Calculated properties

crystal; symmetry; system; functional; result; lab value
rock-salt SrO; Fm-3m; at 16 GPa; PBEsol; average volume per atom 14.9 Å^3/atom; SrO (Fm-3m) at ambient pressure: volume = 17.01 Å³/atom (diffraction)
LaScGa2; P4/mmm, no. 123; uniaxially strained by -1% along [001]; HISS; calculated energy band gap 0.00 eV; -
TiWP2; P-3m1, no. 164; -; LDA; "density of states N(E) averaged over approximately EF ± 0.2 eV 0.453 states/eV per atom; average electron speed at the Fermi level 3.254 10⁵ m/s"; -
Y3InZn2; P4/mmm, no. 123; -; PET-MAD-S 1.6 (machine-learned potential); average volume per atom 24.0 Å^3/atom; -